CsGeI3 (R3m, no. 160)
functional: AFQMC on the volume (with the RPA's size correction and r²SCAN's curve)
volume by AFQMC: 43.06 Å³ per atom
observed: volume 42.79 Å³/atom (293 K, diffraction)